Computed values

Task: estimate the DFT-LDA result for C12H6Se6 in C2/c, monoclinic (pressure: 4 GPa).
Answer: atomic volume 11.8 A^3/atom
Experimentally, C12H6Se6 (C2/c) at ambient pressure has a volume of 16.01 Å³/atom (295 K, diffraction).

Task: estimate the PET-OMat-S (machine-learned potential) result for Gd2Ni8SnGe in Immm, orthorhombic.
Answer: bulk modulus B0 131 GPa

Task: estimate the PET-OMat-S (machine-learned potential) result for W2Ti3Hf2N7 in R3m, rhombohedral (remark: without LO-TO splitting).
Answer: highest optical phonon frequency at Γ 560 cm-1

Task: estimate the r²SCAN result for PtAgF6 in R-3, rhombohedral (under uniaxial strain of +2% in the [1-100] direction).
Answer: N(E) within ~0.2 eV of EF 1.007 states/eV per atom, E_strain 0.146 meV per atom and uniaxial stress (tension positive) 0.368 GPa

Q: What does MACE-MPA-0 (machine-learned potential) give for MgCd2Sc6Ga3 in C2/m, monoclinic?
A: The atomic volume is 20.6 A^3/atom.

Q: What does GGA-PBEsol give for Mn5ZnGa4 in P4/mmm, tetragonal ((001) biaxial strain, ε = +1.6%)?
A: The cell parameter a is 2.721 Å, the lattice parameter c is 17.39 Å, the ρ is 7.984 g cm⁻³, the average nearest-neighbor distance is 2.590 Å, the min. Zn–1NN distance is 2.599 Å and the distance from Zn to its farthest first-shell neighbor is 2.721 Å.

Task: estimate the MACE-MPA-0 (machine-learned potential) result for Ba2AgAl in R3m, rhombohedral.
Answer: elastic constant C44 4.43 GPa, ν (Hill average) 0.290, longitudinal wave velocity of the polycrystalline aggregate 2.440 km/s, transverse elastic wave velocity in the polycrystal 1.327 km/s and Debye characteristic temperature from elastic data 124.8 K

Task: estimate the vdW-DF2 result for Cu2HgPbS3Se in P1, triclinic (P1 chemical order, 67% hetero-pairs).
Answer: N(E) within ~0.4 eV of EF 0.453 states/eV per atom

Task: estimate the BEEF-vdW result for Hf3Mo2Se9Te in P3m1, trigonal (pressure: 1 GPa).
Answer: atomic volume 24.1 A^3/atom

Task: estimate the GW (G₀W₀@r2SCAN) result for C4H12I4N2 in P-1, triclinic.
Answer: computed bandgap 3.85 eV

Q: What does GGA-PBEsol give for CsBrF6 in R-3m, rhombohedral?
A: The optical transition energy (median) is 7.122 eV.

Task: estimate the r2SCAN+SOC result for MoCo4Al5 in P4/mmm (+2.4% biaxial strain in the (001) plane).
Answer: N(E) within ~0.2 eV of EF 0.637 states/eV per atom and average in-plane stress (tensile positive) 7.471 GPa